| crystal | symmetry | system | observed | theory | remark | result |
|---|---|---|---|---|---|---|
| zinc aluminum selenide (ZnAl₂Se₄) | - | atomically thin sheet | - | revPBE | - | electron affinity 3.67 eV |
| Ag₂MgSc | Fm-3m | -3.6% (110) biaxial strain, out-of-plane dimension fixed | - | PET-OMAD-S (machine-learned potential) | - | energy relative to the unstrained cell 30.07 meV/atom; mean in-plane stress, positive in tension -8.078 GPa |
| AlGaO₆Sc₂ | P-6m2 | at 16 GPa | - | GLLB-SC | - | electron effective mass 0.67 electron masses |
| NbO₄Ru | Cmmm | - | - | PBE | - | density 6.225 g/cm³; mean distance to the nearest neighbour 2.015 Å; lattice constant a 6.700 Å; lattice constant b 6.740 Å; lattice constant c 3.047 Å; mean distance from the Ru site to its 6 nearest neighbours 2.036 Å |
| Al₄CoNiRu₂ | Cmmm | (001) plane strained biaxially by -2% | - | PBEsol | - | theoretical band gap 0.00 eV |
| MoO₁₂W₃ | P4mm | - | - | PBEsol | - | volume 13.9 Å³ per atom |
| AsBiSeTe₂ | R3m | constrained to the BiSbSeTe₂ lattice | - | PBE+D3(BJ) | without LO-TO splitting | highest zone-center phonon 179 cm⁻¹ |
| HfO₆Pb₂Ti | P4mm | - | - | MACE-MPA-0 (machine-learned potential) | - | lowest optical phonon at the zone centre (negative if imaginary) 18.30 cm⁻¹ |
| Cd₂O₅Zn₃ | R3m | +3% (10-10) biaxial strain, out-of-plane dimension fixed | - | PBE | - | mean distance to the nearest neighbour 2.070 Å; shortest distance from O to its first shell of neighbours 2.008 Å; longest distance from O to its first shell of neighbours 2.288 Å |
| YNi2Al3 | P6/mmm | -1.5% biaxial strain in the (11-20) plane | - | PBEsol | doubtful: the average over energy may be far from the value at the Fermi level itself, and can even change the other way | density of states within about 0.4 eV of the Fermi level 0.480 states/eV per atom |
| MoS₈Ta₂V | Pmm2 | - | - | r2SCAN+D3(BJ) | - | density of states within about 0.4 eV of the Fermi level 0.509 states/eV per atom |
| InSbTe3 | R3m | +2% uniaxial strain along [11-20], other dimensions held | - | PBE+D3(BJ) | doubtful | density of states within about 0.2 eV of the Fermi level 0.149 states/eV per atom |
| C₂HfSi | P6₃mc | - | - | PBE | - | bulk modulus 162 GPa |
| strontium carbide-I | - | -1.5% uniaxial deformation along [110] | unstrained SrC2 (I4/mmm): volume = 19.09 Å³/atom (diffraction) | r²SCAN | - | volume 18.9 Å³ per atom |
| Cl₂CsRb | P-3m1 | (0001) plane strained biaxially by +2% | - | LDA | - | theoretical smallest direct gap 4.809 eV |
| AgNi | R-3m | +0.5% uniaxial deformation along [0001] | - | EAM (force field) | without LO-TO splitting | highest zone-center phonon 221 cm⁻¹ |
| copper(II) chloride (CuCl₂) | P2₁/c | - | - | PBE+D3 | - | density of states within about 0.2 eV of the Fermi level 0.720 states/eV per atom |
| BaCaO₆Ru₂ | P4/mmm | - | - | PBE | - | density 6.252 g/cm³; mean distance to the nearest neighbour 2.138 Å; lattice constant a 3.987 Å; lattice constant c 7.948 Å; mean distance from the Ru site to its 6 nearest neighbours 1.993 Å |
| SeTeZn₂ | P3m1 | - | - | PET-OMat-S (machine-learned potential) | - | volume 26.6 Å³ per atom |
| W6PtAg | Pm-3 | - | - | PET-OMat-S (machine-learned potential) | without LO-TO splitting | highest zone-center phonon 227 cm⁻¹ |
| perovskite yttrium chromite | - | (010)-layered antiferromagnetic order | - | PBE | - | volume 11.1 Å³ per atom |
| BrCl₄Li₅ | I4/mmm | at 4 GPa | - | PBEsol | - | theoretical smallest direct gap 6.028 eV |
| CZTSe (Cu₂ZnSnSe₄) | Ama2 | - | Cu2ZnSnSe4 (I-4): density = 5.67 g/cm³ | PBE | - | density 5.397 g/cm³; mean distance to the nearest neighbour 2.454 Å; lattice constant a 8.141 Å; lattice constant b 8.218 Å; lattice constant c 11.54 Å |
| 3R-CuLaO₂ | - | (0001) plane strained biaxially by -0.75% | - | PBE | - | strain normal to the (0001) plane 0.558 % |